Calculated properties

| Crystal | Space group | Case | Functional | Remark | Result | expt. |
|---|---|---|---|---|---|---|
| LaPtGe3 | P2/m | (100) surface, 17.0 Å film | HISS | doubtful: it includes the strain energy of another functional's geometry | surface energy 1.1 J/m² | - |
| monoclinic Mg2BrI3 | Pm | 2D sheet, 2 layers | DFT-LDA | - | cleavage energy 0.2 J/m² | - |
| monoclinic InGa5TeSeS4 | Cm | - | MACE-MPA-0 (machine-learned potential) | doubtful: it includes the strain energy of another functional's geometry | formation energy -0.6 eV per atom | - |
| Pt4AgTe8 | I-4m2 | P substituting for Te (4-fold site), 1 in 16 | vdW-DF-C09 | - | density of states within about 0.4 eV of the Fermi level 0.378 states/eV per atom | - |
| L12 Pt3Sn | - | - | r²SCAN | - | formation energy -0.4 eV per atom | formation enthalpy -200 kJ/mol (give or take 0.022, at 298 K, by direct calorimetry) |
| tetragonal MnFe2PtNi2 | P4mm | (110)-oriented surface, 7.4 Å film | HISS | not the ground state; doubtful: the cells may be in different spin or electronic states, so their differences needn't come from the stated change | magnetic moment 2.1 μB per atom | - |
| rhombohedral Ca2LaBiO6 | R-3 | (11-20)-oriented surface, 12.0 Å film | HSE | - | surface energy 0.9 J/m² | - |
| In3Al2As4Sb | Imm2 | (010) surface, 8.5 Å film | PBEsol+D3 | - | ionization energy 4.7 eV | - |
| Au3AgSn3 | R-3 | (10-11) surface, 12.9 Å film | vdW-DF3-opt1 | doubtful: it includes the strain energy of another functional's geometry | surface energy 0.7 J/m² | - |
| orthorhombic ScNb2B4 | Immm | (100)-oriented surface, 7.8 Å film | HISS | - | work function 3.9 eV | - |
| La2Cu2O5 | Pbam | (010) surface, 10.4 Å film | DFT-LDA | - | work function 4.6 eV | - |
| CsRbBr2F2 | Cmcm | - | mBEEF | doubtful: it includes the strain energy of another functional's geometry | energy of mixing from RbBrF and CsBrF in the I4/mmm structure 7.827 meV/atom | - |
| Sr2ZnSb2 | Cmc21 | (100) surface, 4.6 Å film | HSE | - | calculated band gap 1.6 eV | - |
| trigonal IrCo4Ag3 | P3m1 | (11-20)-oriented surface, 5.3 Å film | r²SCAN | - | density of states within about 0.2 eV of the Fermi level 0.658 states/eV per atom; spin polarisation near the Fermi level -47.61 %; largest spin moment on one atom 2.160 μB | - |
| monoclinic TiTaO4 | P2_1/c | (001)-oriented surface, 10.1 Å film | r²SCAN+rVV10 | - | electron affinity 4.0 eV | - |
| tetragonal Hf2MoRu | P4/mmm | Hf(Ru)^× defect, 32-atom cell | r²SCAN | - | mean outward shift of the defect site's first shell of neighbours 0.100 Å; largest shift of a host atom 0.125 Å | - |